Calculated properties

According to PET-OMat-S (machine-learned potential), Pt2Ni3Cu5 (C2/m, #12) has a bulk elastic modulus of 184 GPa. At the PBE0 level, In4As3P (P-43m) (+0.75% uniaxial strain along [001]) shows a calculated band gap of 0.00 eV. At the DFT (r2SCAN) level, Zr2AlC MAX phase (P63/mmc) shows a theoretical density of 5.287 g cm⁻³, a mean nearest-neighbour (NN) spacing of 2.486 Å, a unit-cell parameter a of 3.319 Å, a c of 14.58 Å and a mean distance d_avg of the 12 nearest atoms from the Al site of 3.187 Å. When it is measured, the density is 5.3 g/cm³ (theoretical density from lattice parameters) and a = 3.323, c = 14.57 Å (powder XRD). At the DFT (r2SCAN) level, a freestanding sheet of C (under an in-plane biaxial strain of +1%) shows a calculated band gap of 0.00 eV.